Simulation summary

cubic MgO2 was studied in RS-DDH, where its calculated widest gap near the Fermi level equals 8.412 eV and its calculated gap between filled and empty levels equals 8.412 eV. As measured, MgO2 (Pa-3) has an optical gap of 4.41 eV (nanostructure, UV-Vis absorption).
Within TPSSh, a neutral Se-on-S antisite (site 2 of 4) in Zn2SSe (space group Cm) (32-atom cell) is found to have a calculated widest gap near the Fermi level of 2.530 eV and a calculated gap between filled and empty levels of 2.530 eV.
K2TiO3 (space group Cmcm, #63) was studied in optB88-vdW, where its calculated widest gap near the Fermi level equals 3.590 eV and its calculated gap between filled and empty levels equals 3.590 eV.
Mg3Sc2SiO8 (space group Cm, #8) was studied in HSE06, where its calculated widest gap near the Fermi level equals 5.650 eV and its calculated gap between filled and empty levels equals 5.650 eV.
NiC4N2H8O4 (space group C2/m, #12) was studied in PBE0, where its calculated widest gap near the Fermi level equals 4.243 eV, its calculated gap between filled and empty levels equals 4.243 eV and its largest spin moment on one atom equals 1.737 μB.
Within PBEsol, an indium-on-germanium substitution (site 2 of 2) in ordered Sn0.25Ge0.75O2 (space group C2, #5) (1 out of 6) is found to have a calculated widest gap near the Fermi level of 2.427 eV and a calculated gap between filled and empty levels of 0.000 eV.
A neutral Cl interstitial in Ca2NiTe4O10Cl2 (space group P-1) (38-atom cell) was studied in HSE06 (remark: doubtful), where its calculated widest gap near the Fermi level equals 1.629 eV.
Si substituting for Mg in wolframite-type MgMoO4 (space group P2/c) (25% Si) was studied in r²SCAN+D3(BJ)-ATM, where its calculated widest gap near the Fermi level equals 2.114 eV and its calculated gap between filled and empty levels equals 0.280 eV. Experiment gives MgMoO4 (C2/m) an optical gap of 4.97 eV (the energy at which the edge's Urbach tails converge, from 100 to 500 K, by optical absorption, on a single crystal).
NbGa5Se9 (space group P1, #1) (long dopant–dopant distance) was studied in HSE06, where its calculated widest gap near the Fermi level equals 1.403 eV, its calculated gap between filled and empty levels equals 1.403 eV, its net spin moment of the cell equals 4 μB, its largest spin moment on one atom equals 1.286 μB and its interaction energy of the pair (negative for attraction) equals -0.033 eV.
The neutral potassium vacancy in K2PdF4 (space group P4/mmm, #123) (simulation box of 28 atoms) was studied in PBEsol, where its calculated widest gap near the Fermi level equals 1.766 eV and its calculated gap between filled and empty levels equals 0.000 eV.
A neutral tellurium self-interstitial in ordered ZnSe0.6Te0.4 (space group R3m, #160) (simulation box of 40 atoms) was studied in HSE06, where its calculated widest gap near the Fermi level equals 1.645 eV and its calculated gap between filled and empty levels equals 1.645 eV.
Within LDA, a zinc-on-silicon substitution in C40 CrSi2 (space group P6_222, #180) (1 out of 18) is found to have a calculated widest gap near the Fermi level of 0.257 eV and a calculated gap between filled and empty levels of 0.000 eV. Experimentally, undoped CrSi2 (P6222) has a band gap of 0.3 eV (approximate).
A hydrogen-on-oxygen substitution (site 2 of 2) in MgTa2O6 (space group P4_2/mnm, #136) (1 out of 24) was studied in HSE06 (remark: doubtful: the cell isn't fully relaxed), where its calculated widest gap near the Fermi level equals 4.326 eV, its calculated gap between filled and empty levels equals 0.000 eV, its net spin moment of the cell equals 0.750 μB and its largest spin moment on one atom equals 0.123 μB. Experimentally, undoped MgTa2O6 (P42/mnm) has a band gap of 4.28 eV (absorption edge in optical transmission).
Cu substituting for Cd in MgCdZn2O4 (space group I-4) (1 in 5) was studied in HLE16 (remark: doubtful), where its calculated widest gap near the Fermi level equals 1.976 eV.
Within evGW@r²SCAN, SrGe2 (space group Pnma) is found to have a calculated widest gap near the Fermi level of 0.969 eV and a calculated gap between filled and empty levels of 0.969 eV.
Within DSH, reidite (ZrSiO4) (space group I41/a) is found to have a calculated widest gap near the Fermi level of 7.304 eV and a calculated gap between filled and empty levels of 7.304 eV. Measurements on ZrSiO4 (I41/amd) find a band gap of 7.1 eV (estimate from synchrotron-excited luminescence spectra).
Sb substituting for W (next to 4 S and 2 Se) in a sheet of WSSe (25% Sb) was studied in TASK, where its calculated widest gap near the Fermi level equals 0.368 eV and its calculated gap between filled and empty levels equals 0.000 eV.
Within HSE06, a calcium-on-strontium substitution (site 2 of 2) in Sr5Cu2O8 (space group I4/mmm, #139) (1 out of 15) is found to have a calculated widest gap near the Fermi level of 2.081 eV and a calculated gap between filled and empty levels of 2.081 eV.
ZrSi2C3 (space group Pmm2, #25) was studied in r2SCAN, where its calculated widest gap near the Fermi level equals 0.301 eV and its calculated gap between filled and empty levels equals 0.301 eV.
Within HSE06, a neutral oxygen self-interstitial in ordered Mg0.125Zn0.875O (space group C2/m, #12) (simulation box of 48 atoms) is found to have a calculated widest gap near the Fermi level of 3.187 eV and a calculated gap between filled and empty levels of 3.187 eV.
The neutral oxygen vacancy (site 1 of 2) in SiO2 (space group Im-3m, #229) (simulation box of 24 atoms) was studied in DD-r²SCANH, where its calculated widest gap near the Fermi level equals 9.969 eV and its calculated gap between filled and empty levels equals 9.969 eV. Experiment gives SiO2 (P3221) an optical gap of 8.5 eV (the onset of absorption, not the exciton's peak, at 80 K, by optical absorption, on a single crystal).
CdHgZn2S4 (space group I-4) was studied in HSE06, where its calculated widest gap near the Fermi level equals 2.087 eV and its calculated gap between filled and empty levels equals 2.087 eV.
The neutral sulfur vacancy (site 3 of 7) in Mg4Zn4S7Se (space group P3m1, #156) (simulation box of 48 atoms) was studied in HSE06, where its calculated widest gap near the Fermi level equals 2.914 eV and its calculated gap between filled and empty levels equals 2.914 eV.
Within HSE06, RuSi4P4 (space group P1, #1) is found to have a calculated widest gap near the Fermi level of 2.239 eV and a calculated gap between filled and empty levels of 2.239 eV. As measured, it has an optical gap of 1.9 eV (at an unstated temperature, by diffuse reflectance).
Within r²SCAN+D3(BJ)-ATM, a thallium-on-indium substitution (site 2 of 2) in CaIn2TiO6 (space group R3, #146) (1 out of 14) is found to have a calculated widest gap near the Fermi level of 2.904 eV and a calculated gap between filled and empty levels of 2.904 eV.
Si substituting for Sb in a sheet of Bi4Sb2SeTe8 (1 in 4) was studied in r2SCAN, where its calculated widest gap near the Fermi level equals 0.540 eV and its calculated gap between filled and empty levels equals 0.000 eV.
Within HSE06, Sc2GaAl5N8 (space group Cm, #8) is found to have a calculated widest gap near the Fermi level of 4.725 eV and a calculated gap between filled and empty levels of 4.725 eV.
Within GAM, Nb substituting for V in CaV2O6 (space group C2/m) (1 in 6) is found to have a calculated widest gap near the Fermi level of 2.693 eV and a calculated gap between filled and empty levels of 2.693 eV.
Pt substituting for Au (site 1 of 3) in ScAu3O6 (space group P-1) (1 in 9) was studied in TM, where its calculated widest gap near the Fermi level equals 0.511 eV and its calculated gap between filled and empty levels equals 0.127 eV.
Within r2SCAN, a nitrogen-on-oxygen substitution (site 3 of 4) in ZnO (space group R3m, #160) (6.25% N substitution) is found to have a calculated widest gap near the Fermi level of 0.986 eV and a calculated gap between filled and empty levels of 0.000 eV. As measured, undoped ZnO (adamantine, P63mc) has a band gap of 3.3 eV (300 K).
Within HSE06, Sr substituting for Ba (10-fold site) in BaBS3 (space group P1) (1 in 6) is found to have a calculated widest gap near the Fermi level of 2.738 eV and a calculated gap between filled and empty levels of 2.738 eV.
SnGe3Si2N8 (space group R-3m) was studied in HSE06, where its calculated widest gap near the Fermi level equals 2.586 eV and its calculated gap between filled and empty levels equals 2.586 eV.